Simulation summary

formula  space group  case  theory  atomic volume [Å³ per atom]  measured
Nb2WCo4Ag  Pmmm  +3% uniaxial strain along [100]  PBEsol  13.3  -
Ga2Se3  No. 169  -  PET-OMat-S (machine-learned potential)  26.4  Ga2Se3 (Cc): volume 24.56 Å³/atom (diffraction)
GaO2SbSe  No. 99  -1.5% biaxial strain in the (001) plane  PBEsol+D3(BJ)  15.9  -
SSe9Zr5  No. 156  -1% biaxial strain in the (0001) plane  PET-OMat-S+D3(BJ) (machine-learned potential)  23.8  -
CLu2N2O2  No. 194  -  MACE-MPA-0 (machine-learned potential)  13.2  -
Co3AgPt2Sb6  R-3  -  PBEsol  18.5  -
PdPt2Sb2  No. 166  -1% uniaxial strain along [11-20]  r2SCAN  19.9  -
Ga3MgRh4  No. 65  -  PBEsol  13.6  -
Cs3Se4Ta  No. 121  -  LDA  46.0  -
InMg4Pd3  No. 123  -2.4% uniaxial strain along [001]  r2SCAN  17.0  -
BaKO6Ta2  No. 225  -  MACE-MPA-0 (machine-learned potential)  13.6  -
N3Ti4  No. 139  at 7.5 GPa  SevenNet-0 (machine-learned potential)  10.6  -
CdCl6Mg2  No. 12  -  PET-OMat-S+D3(BJ) (machine-learned potential)  23.2  -
TiAl4  I4/m  -  PBEsol  15.9  -
Au7Si  Fm-3m  -  r2SCAN  17.3  -
C9H5N  No. 2  -  r2SCAN+D3(BJ)  10.8  volume 11.57 Å³/atom (173 K, diffraction)
γ-Ni2O4Si  -  +1% biaxial strain in the (001) plane  r2SCAN  9.4  unstrained Ni2O4Si (Fd-3m): volume 9.30 Å³/atom (296 K, diffraction)
HfNbPtS6  No. 156  -  r2SCAN+D3(BJ)  20.1  -
AlHfNiPd  No. 187  -  PET-OMat-S (machine-learned potential)  15.8  -
CeRu2CP  Cmcm  +2.25% biaxial strain in the (001) plane  r2SCAN  15.4  -
SO2  Aea2  -  rev-vdW-DF2  17.3  volume 18.45 Å³/atom (143 K, diffraction)
C8H12S4  No. 2  at 1 GPa  r2SCAN+D3(BJ)  10.2  -
thortveitite-type Ge2O7Sc2  -  at 12 GPa  r2SCAN  11.6  -
ZnInSbTe  R3m  -  optPBE-vdW  33.7  -